Calculated properties

GGA-PBEsol predicts that HfGeO4 (Cmmm) (-2.4% biaxial strain in the (100) plane) has an atomic volume of 10.6 Å³ per atom. As measured, unstrained HfGeO4 (I41/a) has a volume of 10.34 Å³/atom (diffraction).
r²SCAN gives CeCuHf₂N₄ (Cmcm) an atomic volume of 12.3 Å³ per atom.
rVV10 gives NbMnSe₅ (P2₁/m) (remark: not the ground state) an atomic volume of 22.5 Å³ per atom.
r²SCAN gives Mg₅Au₃ (Cmmm) an atomic volume of 18.2 Å³ per atom.